Calculated properties

Experiment gives undoped MgGeO3 (Pbca) an optical gap of 5.68 eV (polycrystal, 295 K, diffuse reflectance). At the TASK level, Zn_Mg in CaIrO3-type magnesium metagermanate (1 in 6) shows a calculated max. energy gap near E_F of 4.558 eV and a calculated highest occupied to lowest unoccupied eigenvalue gap of 4.558 eV.
At the DD-r2SCANH level, Lu substituting for Hf in HfSi2C3 (Imm2) (1 in 9) shows a calculated max. energy gap near E_F of 0.463 eV, a calculated highest occupied to lowest unoccupied eigenvalue gap of 0.460 eV, a total spin moment m_s of the cell of 1 μB and a maximum local spin moment of 0.212 μB.
In the lab, undoped Cu2CdSiS4 (orthorhombic, Pmn21) shows a band gap of 2.45 eV. According to hybrid DFT (HSE06), Fe_Si in wurtzite-stannite Cu₂CdSiS₄ (1 in 4) (remark: doubtful: the run may have ended in a false, metastable or unconverged electronic or spin state) has a calculated max. energy gap near E_F of 1.512 eV and a calculated highest occupied to lowest unoccupied eigenvalue gap of 0.000 eV.
In the lab, SrAl4O7 (C2/c) shows an optical gap of 5.11 eV (powder, doped with 15% Dy3+, combustion synthesis, UV absorption). At the hybrid DFT (HSE06) level, Lu_Sr in strontium dialuminate (C2/c, monoclinic) (1 in 4) shows a calculated max. energy gap near E_F of 5.247 eV and a calculated highest occupied to lowest unoccupied eigenvalue gap of 0.000 eV.